Calculated properties

Within rSCAN, α-HGaO2 is found to have a reciprocal of the direction-averaged inverse hole effective mass of 3.127 m₀.
Within DFT-LDA, HfNb2TiSi4 [R3m] is found to have a near-Fermi-level density of states (DOS, window half-width ≈ 0.2 eV) of 0.643 states/eV per atom.
InMo4Se8 [F-43m] was studied in DFT (r2SCAN), where its total magnetic moment per atom equals 0.08 μB/atom.
Within PET-OMat-S (machine-learned potential), B2 AlRu [Pm-3m] is found to have a G_VRH of 95.85 GPa, a polycrystalline Young's modulus (Hill) of 247.1 GPa, an elastic constant C11 of 282.3 GPa, an elastic constant C12 of 151.2 GPa, an elastic constant C44 of 123.6 GPa and a ν_VRH of 0.289. Experiment gives it a shear modulus of 106 GPa (polycrystal, experimental column of Table 8), a Young's modulus of 267 GPa and a Poisson's ratio of 0.28 (polycrystal, experimental column of Table 8).
A free-standing 2D crystal of ordered AgGaSe0.5S0.5Te was studied in DFT (PBE) (remark: doubtful), where its electron work function equals 4.88 eV.
Within DFT (PBEsol), SnHfPb2O6 [P4/mmm] (pressure: 10 GPa) is found to have an average volume per atom of 13.0 A^3/atom.
W3V2C2N3 [Pm] ((001) biaxial strain, ε = -1.5%) was studied in DFT-LDA, where its a-axis lattice constant equals 4.796 Å, its length of lattice vector b equals 2.700 Å, its unit-cell parameter c equals 7.489 Å, its density equals 13.00 g/cm^3, its average nearest-neighbor distance equals 2.087 Å and its min. W–1NN distance equals 2.113 Å.
Within DFT (r2SCAN), Heusler SnCuRh2 [Fm-3m] (+3.6% (001) biaxial strain, out-of-plane dimension fixed) (remark: without LO-TO splitting) is found to have a highest-frequency Γ mode without LO–TO splitting of 178 cm^-1.
ordered Sn0.5Si0.5O2 [Pmma] was studied in PBE0@PBE, where its calculated bandgap energy equals 5.01 eV.
TaSbO5 [Pm] was studied in DFT (PBE), where its minimum optical phonon frequency ω_min at the Γ point (imaginary modes negative) equals 58.48 cm^-1, its average electronic part of the relative permittivity equals 4.739 and its static refractive index n(0) averaged over directions equals 2.177.
Within PBE+D3(BJ), ordered WS1.25Se0.75 [P3m1] ((0001) biaxial strain, ε = -2%) is found to have an average volume per atom of 17.7 A^3/atom.
Be3HgS2Se2 [Pmm2] ((010) biaxial strain, ε = +2%) was studied in DFT (PBEsol), where its calculated minimum direct energy gap equals 1.547 eV.
Within PBE0@PBE, W4S3Se5 [Cm] is found to have a calculated minimum direct energy gap of 2.422 eV.
Within DFT (PBEsol), ordered AlP0.5Sb0.5 [R3m] (pressure: 8 GPa) is found to have a ΔV/V0 of -9.469 %.
Within PBE+D3(BJ), γ-CuI is found to have a ΔHf of -0.28 eV atom⁻¹. Measurements on CuI (F-43m) find a formation enthalpy of -0.356 eV/atom (298 K).
ordered Al0.75Ga0.25N [Pm-3m] was studied in GW (G0W0@PBEsol), where its calculated minimum direct energy gap equals 3.539 eV. Measurements on Al0.75Ga0.25N (alloy, P63mc) find a band gap of 5.2 eV (film, doped, 295 K, photoluminescence).
Sb2B3N5 [R3m] (+2% uniaxial strain along [0001]) was studied in SevenNet-l3i5 (machine-learned potential), where its ΔE vs. the undeformed cell equals 5.672 meV/atom and its σ (uniaxial, tension positive) equals 9.100 GPa.
Within DFT (PBEsol), Rh3Pb2Se2 [R-3m] is found to have an a-axis lattice constant of 5.718 Å, a unit-cell parameter c of 14.42 Å, a density of 10.75 g/cm^3, an average nearest-neighbor distance of 2.550 Å, a min. Rh–1NN distance of 2.415 Å and a distance from Rh to its farthest first-shell neighbor of 2.415 Å. Experiment gives it a = 5.724 Å (X-ray diffraction) and a density of 10.76 g/cm³ (X-ray density).
ordered Mg0.5Cd0.5SnO3 [R3] was studied in DFT (PBE), where its ΔHf equals -1.72 eV atom⁻¹.
Within rSCAN, W3ZrS4Se4 [P-6m2] is found to have a near-Fermi-level density of states (DOS, window half-width ≈ 0.4 eV) of 0.194 states/eV per atom.
A sheet of CrI3 was studied in DFT (PBEsol), where its IP equals 5.65 eV.
FeRuBi2O6 [R3] ((0001) biaxial strain, ε = +1%) was studied in DFT (PBEsol), where its a-axis lattice constant equals 5.674 Å, its unit-cell parameter c equals 13.06 Å, its density equals 9.177 g/cm^3, its average nearest-neighbor distance equals 2.078 Å, its min. Ru–1NN distance equals 2.026 Å and its distance from Ru to its farthest first-shell neighbor equals 2.030 Å.
WFeS3Se [P3m1] (pressure: 1 GPa) was studied in rev-vdW-DF2, where its average volume per atom equals 17.2 A^3/atom.
HgTe [P3221] was studied in DFT (PBEsol), where its average volume per atom equals 29.9 A^3/atom. When HgTe (F-43m) is measured, the volume is 34.01 Å³/atom (diffraction).